{"formula": "rhombohedral Ga2LaYO6", "sg": "R32", "xc": "MACE-MPA-0 (machine-learned potential)", "mean atomic volume [Å³ per atom]": 11.8}
{"formula": "trigonal YScAlN3", "sg": "P3m1", "case": "substitutional C on the N site (next to 3 Al and 3 Sc), 1 in every 12 substituted", "xc": "PBE", "energy of substitution [eV]": 3.46}
{"formula": "(11-20)-oriented trigonal ScAlN2 surface", "sg": "P3m1", "case": "film thickness 10.0 Å", "xc": "PBEsol", "γ_surf [J m⁻²]": 1.55}
{"formula": "orthorhombic Ag6LiInS4", "sg": "I222", "xc": "PBEsol", "computed bandgap energy [eV]": 1.07}
{"formula": "monoclinic Hf4S3Se5", "sg": "Cm", "case": "2D form, 1-layer", "xc": "optB88-vdW", "computed direct gap Eg,dir [eV]": 0.703}
{"formula": "orthorhombic BaSrZrTiO6", "sg": "Pmmm", "xc": "PBE", "average electron effective mass [mₑ]": 0.60}
{"formula": "(11-20)-oriented trigonal MgHgZnS3 surface", "sg": "P3m1", "case": "film thickness 7.9 Å", "xc": "revPBE", "remark": "doubtful: it includes the strain energy of another functional's geometry", "γ_surf [J m⁻²]": 0.30}
{"formula": "Ba2YNbO6", "sg": "Fm-3m", "case": "(110) surface, 6.0 Å film", "xc": "r²SCAN", "computed direct gap Eg,dir [eV]": 2.779, "measured": "bulk Ba2YNbO6 (Fm-3m): band gap 3.8 eV (powder, diffuse reflectance)"}
{"formula": "trigonal InGa3Te2S2", "sg": "P3m1", "case": "substitutional Sb on the Te site (site 2 of 2), 1 in every 8 substituted", "xc": "revPBE+D3(BJ)", "remark": "doubtful: the moment doesn't fit the electron count, so bands are partly filled on this k-mesh", "total magnetic moment per cell [Bohr magnetons]": 0.550, "maximum local spin moment [Bohr magnetons]": 0.195}
{"formula": "Si2CGe", "sg": "R3m", "case": "(11-20) surface, 8.4 Å film", "xc": "PET-OMAD-S (machine-learned potential)", "remark": "doubtful: the cells may differ in a second way, such as a distortion that only some of them made, so their differences needn't come from the stated change", "γ_surf [J m⁻²]": 0.65}
{"formula": "monoclinic Bi4Sb4S6Te5Se", "sg": "Pm", "xc": "LDA", "remark": "doubtful: it includes the strain energy of another functional's geometry", "E_mix (ref. Bi2Sb2S3Te3 and Bi2Sb2S3Se3, both R3m) [meV atom⁻¹]": -2.793}
{"formula": "(001)-oriented orthorhombic IrGe surface", "sg": "Pnma", "case": "film thickness 12.5 Å", "xc": "r²SCAN", "γ_surf [J m⁻²]": 1.62}
{"formula": "SrCaHfRuO6", "sg": "I-4", "xc": "PBE+rVV10L", "density of states within about 0.4 eV of the Fermi energy [states/eV per atom]": 0.294, "spin polarisation in the vicinity of the Fermi level [%]": -76.37, "maximum local spin moment [Bohr magnetons]": 1.401}
{"formula": "Nb2InC MAX phase", "case": "neutral missing In atom, 32-atom simulation cell", "xc": "r²SCAN", "density of states within about 0.4 eV of the Fermi energy [states/eV per atom]": 0.445}
{"formula": "MoSTe", "sg": "P-3m1", "case": "Sb substituting for Te, 1 in 8", "xc": "PBE+D3(BJ)", "length of lattice vector a [Å]": 3.321, "unit-cell edge length c [Å]": 12.83, "average distance from the dopant site to its 3 nearest neighbors [Å]": 2.771, "relative variation of the volume per atom [%]": -0.667}
{"formula": "monoclinic In5BN6", "sg": "Cm", "case": "neutral N interstitial, 36-atom simulation cell, with respect to the elemental phases", "xc": "PET-OMat-S (machine-learned potential)", "formation energy [eV]": 1.99}